Simulation summary

PBEsol run on HfVCr₂N₂ (Amm2, #38), cell parameters taken from HfVMo₂N₂ finished: net moment = 0.5 μB per atom
r2SCAN+D3(BJ) run on Bi₃Se₃O₂ (I4/mmm, #139), pressurized to 4 GPa finished: calculated smallest direct gap = 0.542 eV
PBEsol run on MgLa₃Ce₃Sn (P4̄m2, #115), under biaxial strain of +1% in the (110) plane finished: volume = 29 Å³ per atom
rev-vdW-DF2 run on tin(II) oxide (Cmce, #64), pressurized to 6 GPa finished: mean electron mass = 0.22 electron masses
PBEsol run on Ru2CuAl6 (C2/m), -1.2% uniaxial strain along [100] finished: density of states within about 0.2 eV of the Fermi level = 0.211 states/eV per atom, energy relative to the unstrained cell = 1.461 meV/atom, uniaxial stress, positive in tension = -2.685 GPa
SevenNet-0 (machine-learned potential) run on YSc2InAs (P4/mmm) finished: elastic constant C44 = 3.83 GPa, Poisson's ratio (Hill average) = 0.374
PBEsol run on Zn₄TeSSe₂ (P1, #1) finished: mean electron mass = 0.11 electron masses
r2SCAN+SOC run on MoPdPt (Cmmm, #65) finished: volume = 15 Å³ per atom
PBEsol run on Co₅Si₃ (Cmmm, #65) finished: volume = 10 Å³ per atom
Stillinger-Weber (force field) run on Cd6S5Te (R3), at 6 GPa finished: volume = 24 Å³ per atom
PET-MAD-S 1.6 (machine-learned potential) run on tin dibromide (P4₂/mnm, #136) (remark: doubtful: it includes the strain energy of another functional's geometry) finished: energy of formation = -0.9 eV per atom [measured: SnBr2 (orthorhombic, Pnma): formation enthalpy = -268 kJ/mol]
PET-MAD-S 1.6 (machine-learned potential) run on NbAuMg (P6₃/mmc, #194) finished: energy of formation = -0.1 eV per atom
r²SCAN run on zinc blende aluminium nitride, pressurized to 12 GPa finished: volume = 10 Å³ per atom [measured: AlN (P63mc) at ambient pressure: volume = 10.43 Å³/atom (diffraction)]
LDA run on U₂RuGa₈ (P4/mmm, #123), +1.6% uniaxial strain parallel to [001] (remark: not the ground state; doubtful) finished: largest spin moment on one atom = 1.027 μB, energy relative to the unstrained cell = 1.893 meV/atom, uniaxial stress, positive in tension = 2.062 GPa
rVV10 run on Zr₂TaS₅Te (Cm, #8), under biaxial strain of -1% in the (001) plane finished: energy relative to the unstrained cell = 1.906 meV/atom, mean in-plane stress, positive in tension = -1.310 GPa
PET-OMat-S (machine-learned potential) run on Mn8Co10NiPd (I4/mmm), +1.2% biaxial strain in the (001) plane finished: volume = 12 Å³ per atom